Simulation summary

formula  symmetry  system  expt.  functional  remark  result
Sc$_2$IrAg  P4/mmm  -  -  r2SCAN meta-GGA  -  lattice constant a 4.717 Å; lattice constant c 3.224 Å; density 9.025 g/cm³; mean distance to the nearest neighbour 2.857 Å
ordered In$_{0.6}$Al$_{0.4}$P$_{0.8}$As$_{0.2}$  R3m  -  -  AM05  -  mean electron effective mass 0.09 electron masses
PbGe$_8$Si$_3$  P3m1  -  -  GFN1-xTB (tight binding)  -  shear modulus (Hill average) 23.33 GPa; Young's modulus (Hill average) 62.47 GPa; elastic constant C11 95.29 GPa; elastic constant C12 50.70 GPa; elastic constant C13 43.77 GPa; elastic constant C33 114.8 GPa
BaNa2Mg  Fm-3m  -  -  DFT (PBEsol)  without LO-TO splitting  highest zone-center phonon frequency 138 cm⁻¹
silicon (Si)  P2$_1$/m  -  Si (Fd-3m): smallest direct gap = 3.4 eV (298 K, at Γ)  TASK  -  computed smallest direct gap 0.670 eV
Cs$_4$Cu$_3$AgPo$_4$  I-42m  -  -  PET-MAD-S 1.6 (machine-learned potential)  -  formation energy -0.50 eV per atom
InGa$_6$Sb$_7$  R3m  -  -  PET-OMAD-S (machine-learned potential)  without LO-TO splitting  highest zone-center phonon frequency 215 cm⁻¹
Cs$_3$K$_3$BrCl$_2$I$_3$  Cm  -  -  r2SCAN meta-GGA  -  mean electronic relative permittivity 2.563; long-wavelength refractive index (mean over directions) 1.601
Co$_3$TlAl$_2$  P4/mmm  at the lattice parameters of Co$_3$GeAl$_2$  -  r2SCAN meta-GGA  -  density of states within about 0.2 eV of the Fermi level 0.551 states/eV per atom
TaNbN2  Pmm2  -  -  DFT (PBEsol)  -  bulk modulus 350 GPa
ordered LiBa$_{0.5}$Ca$_{0.5}$Sb  P-3m1  -  -  DFT-LDA  -  lowest optical phonon at the zone centre (negative if imaginary) 74.40 cm⁻¹
SnSi3Ge4  P3m1  at 1 GPa  -  DFT (PBEsol)  without LO-TO splitting  highest zone-center phonon frequency 455 cm⁻¹
Li2MgGeTe4  I-4  +2% biaxial strain in the (001) plane  -  r2SCAN meta-GGA  -  volume 31.9 Å³ per atom
ordered In$_{0.5}$Al$_{0.5}$Sb  P3m1  -  -  DFT (PBEsol)  -  computed smallest direct gap 0.402 eV
Sr$_2$Ni$_3$  P-3m1  -  -  HSE06 hybrid DFT  -  formation energy 0.01 eV per atom
ZnSiN2  R-3m  +1.5% uniaxial strain along [0001], other dimensions held  -  r2SCAN meta-GGA  -  computed band gap 2.83 eV
TiRuZnSn  I-4m2  -  -  DFT (PBEsol)  without LO-TO splitting  highest zone-center phonon frequency 241 cm⁻¹
L10 FePt  P4/mmm  -  volume = 13.70 Å³/atom (diffraction)  HSE12s  -  volume 14.8 Å³ per atom
Sr$_2$AlBiO$_6$  I4/m  -  -  HSE06 hybrid DFT  -  computed band gap 2.49 eV
ordered Zn$_{0.2}$Cd$_{0.8}$S$_{0.2}$Se$_{0.2}$Te$_{0.6}$  Cm  at the lattice parameters of Mg$_4$ZnSSeTe$_3$  -  r2SCAN meta-GGA  -  mean distance to the nearest neighbour 2.571 Å; mean distance from the Cd site to its 4 nearest neighbours 2.716 Å
LiTaPtHg  F-43m  -  -  rSCAN  -  computed band gap 1.13 eV
Ba$_2$SrPbPt$_2$O$_6$  Cm  -1.6% equibiaxial strain in (010)  -  DFT (PBEsol)  without LO-TO splitting  highest zone-center phonon frequency 587 cm⁻¹
Hg$_4$BeS$_4$Se  R3m  -  -  HSE06 hybrid DFT  -  formation energy -0.35 eV per atom
As$_2$S$_2$Se  R3m  -  -  rev-vdW-DF2  without LO-TO splitting  highest zone-center phonon frequency 303 cm⁻¹
SrLaPd$_2$  P4/mmm  -  -  PBEsol+SOC  doubtful  mean Fermi velocity 4.773 10⁵ m/s
famatinite-type Cu$_3$AsSe$_4$  -  -  -  r2SCAN meta-GGA  -  volume 21.4 Å³ per atom
CaZn$_7$S$_5$Se$_3$  P3m1  -  -  r2SCAN meta-GGA  -  formation energy -1.02 eV per atom
LiHfPtGa  F-43m  -  -  B1WC  -  computed smallest direct gap 2.835 eV
ordered CdSn$_{0.5}$Si$_{0.5}$As$_2$  I-42m  -  -  PBEsol+D3(BJ)  doubtful: it includes the strain energy of another functional's geometry  formation energy 0.01 eV per atom
SrHg$_2$Ge$_2$  I4/mmm  -  -  rev-vdW-DF2  -  volume 25.9 Å³ per atom
ScPdNi$_4$  F-43m  -  -  DFT (PBEsol)  -  Poisson's ratio (Hill average) 0.296; longitudinal speed of sound in a polycrystal 5.978 km/s; transverse speed of sound in a polycrystal 3.219 km/s; elastic Debye temperature 462.2 K
Zn$_3$PI$_3$  Pm  -  -  r2SCAN meta-GGA  -  mean distance from the Zn site to its first shell of neighbours 2.306 Å